First-principles data

Compound  Symmetry  System  experiment  Theory  Remark  Volume [Å³/atom]
Sc4SbS2  #63  -4.5% biaxial strain in the (001) plane  -  r²SCAN  -  19
WSi  #198  -  -  TM  -  14
CoCu7  #187  -  -  SevenNet-0 (machine-learned potential)  -  13
Ag2In2Te3S  #5  -  -  PET-OMAD-S (machine-learned potential)  -  31
Ti4GeC2P  #187  -  -  PBEsol  -  13
TiNi2Si6  #164  -3% biaxial strain in the (0001) plane  -  PBEsol  -  13
Zr2TiBi  Cmcm  -  -  SOGGA11  doubtful: it relaxed to a cell whose proportions differ from the given one's by over 8%  23
CaLaRh4Ge4  #123  -  -  HSE06  -  18
Ag5Sn2  #123  -  -  HSE06  -  21
Ta6CAs5  #38  -  -  PET-MAD-S 1.6 (machine-learned potential)  -  17
Pd6SbTe2  #107  -  -  HSE06  -  19
In6WO12  #148  -  volume = 12.19 Å³/atom (diffraction)  MACE-MPA-0 (machine-learned potential)  -  13
Ba2IrPtIn4  #38  -  -  PBEsol  -  26
TaNbNi  Fmmm  -  -  SevenNet-l3i5 (machine-learned potential)  -  16
ZrPtGe2  P4/nmm  at 4 GPa  -  r²SCAN  -  17
In5GaAlN7  #160  -0.5% uniaxial strain along [0001]  -  r²SCAN  -  12
HfPdGa  P-62m  -  HfPdGa (P-62c): volume = 16.99 Å³/atom (293 K, diffraction)  MACE-MPA-0 (machine-learned potential)  doubtful: it relaxed to a cell whose proportions differ from the given one's by over 8%  17
NbVPd10  #12  -  -  PBEsol  -  15
LaYNi4Si4  #65  -  -  HISS  -  15
TiCoPtAl  #51  -0.75% uniaxial strain along [010]  -  r²SCAN  -  14
Nb3Sb2  #166  at 1 GPa  -  PBEsol  -  21
Nb2PdTe4  #12  -  -  r²SCAN  -  24
NiSn4  #152  -  -  PBEsol  -  22
B7N3P3As  #44  at 12 GPa  -  HSE06  -  9